DFT results

PBEsol gives a Sn dopant on a Nb site in NbLaBa2O6 [C2/m] (doped with 25% tin) a calculated maximum gap around the Fermi energy of 3.123 eV and a calculated energy gap between occupied and unoccupied states of 0.000 eV.

r2SCAN0+SOC gives a neutral Te-on-Se antisite in Pb2SeTe [Pmmn] (32-atom cell) a calculated maximum gap around the Fermi energy of 0.616 eV and a calculated energy gap between occupied and unoccupied states of 0.616 eV. As measured, undoped PbSe0.5Te0.5 (alloy, Fm-3m) has a band gap of 0.3 eV (300 K, optical gap).

HSE06 gives Al2GaIn4P7 [Imm2] a calculated maximum gap around the Fermi energy of 2.007 eV and a calculated energy gap between occupied and unoccupied states of 2.007 eV.

r2SCAN-L predicts that Mo2S2SeTe [P-6m2] has a calculated maximum gap around the Fermi energy of 0.378 eV and a calculated energy gap between occupied and unoccupied states of 0.378 eV.

HSE06 gives a neutral vacant O site (2-fold site) in PrC3O6H3 [R3m] (26 atoms per supercell) (remark: doubtful) a calculated maximum gap around the Fermi energy of 3.019 eV.

HSE06 gives TaScBa2O6 [P4/mmm] a calculated maximum gap around the Fermi energy of 4.470 eV and a calculated energy gap between occupied and unoccupied states of 4.470 eV. Experimentally, TaScBa2O6 (Fm-3m) has a band gap of 4.66 eV (powder, diffuse reflectance).

AM05+U gives a neutral vacant Fr site in CuFrCl3 [C2/c] (30 atoms per supercell) (remark: doubtful: the moment doesn't fit the electron count, so bands are partly filled on this k-mesh) a calculated maximum gap around the Fermi energy of 3.261 eV and a calculated energy gap between occupied and unoccupied states of 0.000 eV.

HSE06 gives a neutral vacant Cd site in GaInCdO4 [Cm] (28 atoms per supercell) a calculated maximum gap around the Fermi energy of 0.847 eV, a calculated energy gap between occupied and unoccupied states of 0.000 eV, a total magnetization of the cell of 2 μ_B and a largest on-site spin moment of 0.545 μ_B.

HSE06 gives a neutral Mg-on-Zn antisite (site 3 of 3) in Zn3MgS2Se2 [Pm] (32 atoms per supercell) a calculated maximum gap around the Fermi energy of 3.034 eV and a calculated energy gap between occupied and unoccupied states of 3.034 eV.

sX-LDA gives a Pt dopant on a Si site in MgSiO3 post-perovskite [Cmcm] (doped with 16.7% platinum) a calculated maximum gap around the Fermi energy of 4.304 eV and a calculated energy gap between occupied and unoccupied states of 4.304 eV. When undoped MgSiO3 (enstatite, Pbca) is measured, the band gap is 8.8 eV (300 K, normal-incidence specular reflectance).

HSE06 gives Nb substituting for V in LaVO4 [P21/c] (1 in 4) a calculated maximum gap around the Fermi energy of 5.251 eV and a calculated energy gap between occupied and unoccupied states of 5.251 eV. As measured, LaVO4 (P21/c) has an optical gap of 3.4 eV (roughly, from a Tauc plot that assumes an indirect gap, at room temperature, by diffuse reflectance, on a polycrystal).

r2SCAN+rVV10 gives a S dopant on a F site (next to 1 V) in VCs2F4 [I4/mmm] (substitution level 1/20) (remark: not the ground state; doubtful: the run may have ended in a false, metastable or unconverged electronic or spin state) a calculated maximum gap around the Fermi energy of 1.913 eV and a calculated energy gap between occupied and unoccupied states of 0.000 eV.